Computed values

DD-r2SCANH with spin-orbit coupling gives Ga7AlO12 (P-1) a calculated bandgap energy of 5.86 eV.
an optimally tuned hybrid (PBE-based, with a spin-orbit correction) gives AgCd2GaS4 (I-42m) a calculated Eg^dir − Eg (optimally tuned hybrid) of 0.00 eV.
r2SCAN predicts that ZrTi3N (Pm-3m) has a shear modulus G of 69 GPa and a Young's modulus (Y) of 181 GPa.
r2SCAN predicts that the (1 1 0) surface of TiFe (Pm-3m) (no spin) has a vacuum work function of 4.52 eV.
Measurements on Ba3Lu4O9 (R3) find a band gap of 5.64 eV (powder, diffuse reflectance). an optimally tuned hybrid with spin-orbit coupling predicts that Ba3Lu4O9 (R3) has a calculated bandgap energy of 5.78 eV.
r2SCAN gives Ca3Ag3SiP2 (P-62m) a density of 4.92 g/cm3, an energy relative to competing phases of 22 meV atom⁻¹, a cohesion energy of 3.66 eV/atom and a density of states at the Fermi level of 0.23 per eV per atom.
r2SCAN+rVV10 gives AgIn2AsTe2 (I-4m2) a shear modulus G of 17 GPa and a Young's modulus (Y) of 45 GPa.
r2SCAN gives the (131) surface of CeCuGe2 (Cmcm) a surface formation energy of 0.91 J m⁻².
r2SCAN predicts that the (10-14) surface of Ta2Nb3Mo2 (R-3m) has a surface formation energy of 2.83 J m⁻².
r2SCAN gives Hf4NiIr (I422) a V/N of 18.8 A^3/atom.
PBEsol predicts that the (1 2 1) surface of V6Si5 (Ibam) has a surface formation energy of 2.48 J m⁻².
r2SCAN predicts that TaPt (P4/mmm) has a formation energy from the elements of -0.69 eV/atom.
r2SCAN predicts that the (111) surface of Pb2La2O7 (Fd-3m) (remark: may be polar) has a surface formation energy of 1.15 J m⁻².
r2SCAN predicts that TaNb4C5 (Immm) (remark: 100% if the elements aren't told apart) has a relative area of the most exposed facet family in the Wulff construction of 66 %.
r2SCAN gives In4As3P (P-43m) a bulk modulus K of 60 GPa.
HSEsol gives Cu2ZnSnSe3S (P1) a V/N of 21.8 A^3/atom.